## YInI6, sheet
mTASK results
electron affinity: 4.09 eV

## Y3AlN (space group Pm-3m)
HSE06 results
calculated band gap: 0.00 eV

## ZrAuCu, (100) film, thickness ≈ 8 Å
HSE06 results
calculated band gap: 0.00 eV

## CdO, (10-10) film, thickness ≈ 13 Å, S substituted for the outermost O
HSEsol results
calculated band gap: 0.16 eV

## Hf2CSe(11-20) (space group R3m), 5.1 Å thick film
HSE03 results
ionization potential: 3.67 eV

## Y2Pt3ZnGa4 (space group P-4m2), V_Ga^0 center (site 3 of 3), supercell size: 30 atoms, reference: pure elements
PET-OMAD-S (machine-learned potential) results
remark: doubtful: it relaxed to a cell whose proportions differ from the given one's by over 8%
formation energy: 1.90 eV

## Nb3B4 (space group C2/m), Al substituting for B (3-fold site), 1 in 20
HSE03 results
density of states within about 0.4 eV of the Fermi level: 0.264 states/eV per atom

## majindeite (Mg2Mo3O8), Ga_Mg center (6-fold site), sublattice concentration 1/4
TASK results
remark: doubtful: this method may have relaxed the cell to another structure than the given one
calculated widest gap near the Fermi level: 0.888 eV
calculated gap between filled and empty levels: 0.000 eV

## Ruddlesden–Popper Sr3Ti2O7 (space group I4/mmm), P_Ti center, sublattice concentration 1/8
B1WC results
calculated widest gap near the Fermi level: 3.106 eV
calculated gap between filled and empty levels: 0.000 eV
measured: undoped Sr3Ti2O7 (I4/mmm): band gap 3.14 eV (powder, UV-visible diffuse reflectance)

## Nb3Te4 (space group P63/m), Cd substituting for Nb, 1 in 18
PBEsol results
substitution energy: 1.84 eV

## NaLiBe2As2(11-20) (space group P-3m1), 3.8 Å thick film
r2SCAN results
surface energy: 0.59 J/m2

## Cu2Ni3Sn2(010) (space group Cm), 5.8 Å thick film
HSE06 results
density of states within about 0.2 eV of the Fermi level: 0.295 states/eV per atom

## rutile-type CaCl2(101), 6.9 Å thick film
HSEsol results
calculated smallest direct gap: 6.282 eV
measured: bulk CaCl2 (Pnnm): band gap 10.5 eV (single crystal, XPS and quantum yield)

## PdNi5 (space group P-6m2)
vdW-DF-C09 results
density of states within about 0.2 eV of the Fermi level: 2.033 states/eV per atom
spin polarisation near the Fermi level: -81.55 %
largest spin moment on one atom: 0.686 μB

## Pd7In3 (space group C2/m), (110) surface, 7.8 Å film
HSE06 results
work function: 4.44 eV

## PbGeSi16C2 (space group Cm)
SevenNet-0 (machine-learned potential) results
formation energy: 0.25 eV/atom